{"formula": "AgAlS2 (silver aluminum sulfide)", "sg": "R-3m, rhombohedral", "xc": "r2SCAN", "volume [Å³/atom]": 19.6, "experiment": "AgAlS2 (P3m1): volume 18.14 Å³/atom (diffraction)"}